How well do first-principles methods describe MgMnO3 (R-3)?

Lattice constant a. Calculations give 4.927 Å with PBEsol, 5.014 Å with PBE+U and 4.93 Å with r²SCAN. Experiment gives 4.945 Å (ilmenite, 298 K).

Lattice constant c. Calculations give 13.67 Å with PBEsol, 13.86 Å with PBE+U and 13.69 Å with r²SCAN. In the lab it is 13.73 Å (trigonal) and 13.725 Å (powder neutron diffraction).